DFT results

Within DFT (r2SCAN), La2AsO2 in Fddd is found to have a total magnetic moment per atom of 0.0 μB per atom.

TiTa2Be2 in P4/mbm (spin-restricted) was studied in DFT (r2SCAN), where its bulk modulus equals 173 GPa.

Cs2MgH4 in I4/mmm was studied in DFT (r2SCAN), where its volume equals 20 A^3/atom. Experimentally, Cs2MgH4 (Pnma) has a volume of 23.59 Å³/atom (diffraction).

Within DFT (r2SCAN), NaRa2OsO6 in R-3m is found to have a volume of 15 A^3/atom.

Within DD-r2SCANH, gamma-LiBO2 is found to have an energy by which the lowest direct gap exceeds the band gap with the DD-r2SCANH functional of 0.05 eV.

SrSnS3 in Pnma was studied in GW (G0W0@r2SCAN), where its computed energy gap equals 1.8 eV.

Within DFT (r2SCAN), YHfZr2N4 in R3m is found to have a D_calc of 8.42 g/cm3, a decomposition energy (negative if stable) of 25 meV/atom, an E_coh of 7.07 eV/atom and a DOS(EF) of 0.28 per eV per atom.

Within DFT (r2SCAN), LuNpF6 in Pmn21 is found to have a computed energy gap of 2.0 eV.